With rSCAN, we obtain for CGeHfSn (No. 160) (at 1 GPa) a calculated E$_{g}$ of 0.00 eV. Calculations on N$_{4}$Ti$_{3}$Zr (No. 221) (+2% uniaxial strain along [001]) with LDA (VWN) yield a calculated E$_{g}$ of 0.00 eV. With GW (G0W0 from PBEsol), we obtain for Al$_{4}$SSe$_{2}$Te (No. 156) (on the lattice of Ga4TeSe2S) a calculated E$_{g}$ of 1.47 eV. With GW (G0W0 from PBEsol), we obtain for GaInP$_{2}$ (No. 8) a calculated E$_{g}$ of 1.72 eV. In the lab, GaInP2 (phase not stated) shows a band gap of 1.83 eV (p-type). With HSE06@PBE, we obtain for Ge$_{5}$Si$_{4}$Sn (No. 8) a calculated E$_{g}$ of 0.87 eV. With HSE06@PBE, we obtain for As$_{2}$CdSi (No. 122) (on the lattice of ZnSiAs2) a calculated E$_{g}$ of 1.92 eV. In the lab, unstrained As2CdSi (chalcopyrite, I-42d) shows a band gap of 1.55 eV (at Γ). With DFT-PBE, we obtain for willemite-II N$_{4}$Si$_{3}$ a calculated E$_{g}$ of 4.03 eV. Experiment gives N4Si3 (amorphous) a band gap of 5.0 eV (approximate value). Calculations on Ge3SSeTe (P3m1) with WC yield a calculated E$_{g}$ of 0.39 eV. Calculations on Ga$_{5}$InN$_{6}$ (No. 146) with HSE06@PBE yield a calculated E$_{g}$ of 2.33 eV. With DFT-r2SCAN, we obtain for MoSSe (No. 187) a calculated E$_{g}$ of 0.73 eV. In the lab, MoSSe (P3m1) shows an optical gap of 1.78 eV (film, 1 layer, 0 K, photoluminescence of the neutral exciton). Calculations on S$_{5}$Se$_{3}$W$_{4}$ (No. 156) with PBE0 yield a calculated E$_{g}$ of 1.65 eV. Calculations on RbAsF6 (R-3) with GW (G0W0 from PBE) yield a calculated E$_{g}$ of 10.60 eV. With revTPSS, we obtain for Pt (Fm-3m) a calculated E$_{g}$ of 0.00 eV. In the lab, it shows a band gap of 0 eV (a metal, no gap). With DFT (LDA), we obtain for a sheet of HfSSe (+0.75% biaxial strain in its plane) a calculated E$_{g}$ of 0.64 eV. Calculations on Ru2CoNiAl4 (Cmmm) (-3% biaxial strain in the (001) plane, other dimensions held) with DFT-PBEsol yield a calculated E$_{g}$ of 0.00 eV. Calculations on Be$_{4}$S$_{3}$Se (No. 215) with DFT-PBEsol yield a calculated E$_{g}$ of 2.43 eV. Calculations on O$_{5}$V$_{2}$ (No. 2) (+3% biaxial strain in the (100) plane, other dimensions held) with DFT-HSE06 yield a calculated E$_{g}$ of 3.04 eV. Experimentally, unstrained O5V2 (Pmmn) has a band gap of 2.3 eV. With HSE06@PBE, we obtain for Mo2S3Se (P3m1) (+0.5% uniaxial strain along [1-100]) a calculated E$_{g}$ of 1.16 eV. In experiments on Mo2S3Se (alloy, P63/mmc), the optical gap is 1.79 eV (1 layer, photoluminescence). Calculations on Al$_{7}$N$_{8}$Y (No. 65) with DFT-PBEsol yield a calculated E$_{g}$ of 3.12 eV. With HSE06@PBE, we obtain for Al2SeS (Pmn21) (+1% uniaxial strain along [001]) a calculated E$_{g}$ of 2.47 eV. With GW (G0W0 from PBE), we obtain for HfO$_{6}$Pb$_{2}$Zr (No. 160) a calculated E$_{g}$ of 3.44 eV. Calculations on Hf$_{3}$Si$_{8}$Zr$_{5}$ (No. 6) (on the lattice of Hf3Ti5Si8) with WC yield a calculated E$_{g}$ of 0.00 eV. Calculations on CdGaIn$_{3}$O$_{8}$Zn (No. 160) with PBE0+D3(BJ)-ATM yield a calculated E$_{g}$ of 3.52 eV. With DFT-HSE06, we obtain for C$_{2}$GaInY$_{6}$ (No. 225) a calculated E$_{g}$ of 0.00 eV.